Computed values

- Ga2PSb (space group P-4m2): PET-OMat-S (machine-learned potential) bulk modulus 56 GPa
- Al2PN (space group R3m): PBE bulk modulus 111 GPa
- In3BP4 (space group Pm): PET-OMat-S (machine-learned potential) bulk modulus 67 GPa
- NaAgNb2O6 (space group R3): SevenNet-0 (machine-learned potential) bulk modulus 107 GPa
- rock-salt ZrN (space group Fm-3m): r²SCAN bulk modulus 264 GPa; vs measured: bulk modulus 216 GPa (single crystal, from measured single-crystal elastic constants)
- CsRbI2 (space group P4/mmm): PBE+D3(BJ) bulk modulus 13 GPa
- YB2 (space group P6/mmm), in the ScB2 lattice: PET-OMAD-S (machine-learned potential) bulk modulus 272 GPa
- CoPd2Fe (space group P4/mmm): EAM (force field) bulk modulus 186 GPa
- Ba2AlSbO6 (space group P4/mmm): r2SCAN+D3(BJ)-ATM bulk modulus 160 GPa
- Pb3HfZr2O9 (space group P3m1): PBEsol bulk modulus 136 GPa
- W3Pt (space group Pm-3m): MACE-MPA-0 (machine-learned potential) bulk modulus 306 GPa
- zinc-blende GaAs (space group F-43m): PBE+D3(BJ) bulk modulus 69 GPa; vs measured: bulk modulus 74.8 GPa
- zinc-blende AlP (space group F-43m): WC bulk modulus 87 GPa; vs measured: bulk modulus 95 GPa
- In2GaSb3 (space group I-4m2): LDA bulk modulus 49 GPa
- CoWSi2 (space group P4/mmm): PET-OMat-S (machine-learned potential) bulk modulus 205 GPa
- SiGe9 (space group Imm2): GFN1-xTB (tight binding) bulk modulus 69 GPa
- YAl3N4 (space group Pm-3m): LDA bulk modulus 223 GPa
- SrCaSn2O6 (space group Fm-3m): PBEsol bulk modulus 159 GPa
- HfSn4S8Se2 (space group P3m1): PET-MAD-S 1.6+D3(BJ) (machine-learned potential) bulk modulus 37 GPa
- Cd2SeTe (space group R3m): PBE bulk modulus 39 GPa
- In4S5Se (space group C2): PET-OMAD-S (machine-learned potential) bulk modulus 74 GPa
- Fe3ZnN (space group Pm-3m): MACE-MPA-0 (machine-learned potential) bulk modulus 165 GPa
- HfZr2NbO8 (space group Pmm2): PET-OMat-S (machine-learned potential) bulk modulus 167 GPa
- 2H-SiGe: PBE bulk modulus 74 GPa
- Ag2YInS4 (space group I-4): LDA bulk modulus 67 GPa
- PbSi5N8 (space group I-4): GFN1-xTB (tight binding) bulk modulus 179 GPa
- ScBiAl2O6 (space group P-3m1): MACE-MPA-0 (machine-learned potential) bulk modulus 165 GPa
- Cd2ZnTe3 (space group Cm): Stillinger-Weber (force field) bulk modulus 46 GPa
- chalcopyrite LiGaTe2: PBE+D3 bulk modulus 35 GPa
- Ge3C (space group Cm): PET-MAD-S 1.6 (machine-learned potential) bulk modulus 102 GPa
- AlGaN2 (space group P3m1): SevenNet-l3i5 (machine-learned potential) bulk modulus 181 GPa
- InAlPAs (space group Pmm2), on the lattice of InAlPSb: PET-MAD-S 1.6 (machine-learned potential) bulk modulus 42 GPa